Computed values

compound & space group & system & theory & remark & result & experimental value \\
\hline
rock-salt ScSb & Fm-3m & - & r²SCAN & - & electron-phonon interaction constant lambda 0.093; electronic MFP λe (T = 300 K) 31.14 nm & - \\
beta-CoAl & - & under 5 GPa pressure & GGA-PBEsol & - & electron-phonon interaction constant lambda 0.061; electronic MFP λe (T = 300 K) 68.26 nm & - \\
rocksalt HfN & - & - & GGA-PBEsol & doubtful & electron-phonon interaction constant lambda 0.721 & - \\
B2 MgAg & Pm-3m & at 5 GPa & GGA-PBEsol & - & electron-phonon interaction constant lambda 0.196; electronic MFP λe (T = 300 K) 29.78 nm & - \\
fluorite-type PtAl2 & Fm-3m & +1.6% biaxial strain in the (110) plane & GGA-PBEsol & - & electron-phonon interaction constant lambda 0.414; electronic MFP λe (T = 300 K) 13.07 nm & - \\
C15 Pt2La & Fd-3m & - & r²SCAN & - & electron-phonon interaction constant lambda 0.207; electronic MFP λe (T = 300 K) 10.18 nm & - \\
C15 ZrMo2 & - & - & r²SCAN & - & electron-phonon interaction constant lambda 0.293; electronic MFP λe (T = 300 K) 9.818 nm & - \\
body-centered cubic K & - & - & r²SCAN & - & electron-phonon interaction constant lambda 0.099; electronic MFP λe (T = 300 K) 67.72 nm & electron–phonon coupling constant 0.11 (point-contact (transport-like) lambda, free-electron model, point-contact spectroscopy) \\
rocksalt ScAs & Fm-3m, No. 225 & - & GGA-PBEsol & - & electron-phonon interaction constant lambda 0.118; electronic MFP λe (T = 300 K) 27.72 nm & - \\
rocksalt ZrN & - & under 8 GPa pressure & GGA-PBEsol & - & electron-phonon interaction constant lambda 0.653; electronic MFP λe (T = 300 K) 6.760 nm & ZrN (Fm-3m) at ambient pressure: electron–phonon coupling constant 0.6266 (by McMillan's formula) \\
face-centered cubic Au & - & under 4 GPa pressure & r²SCAN & - & electron-phonon interaction constant lambda 0.180; electronic MFP λe (T = 300 K) 35.72 nm & Au (Fm-3m) at ambient pressure: electron–phonon coupling constant 0.13 (femtosecond pump-probe reflectivity) \\
Hf3TiN4 & Pm-3m, No. 221 & - & r²SCAN & - & electron-phonon interaction constant lambda 1.068; electronic MFP λe (T = 300 K) 3.054 nm & - \\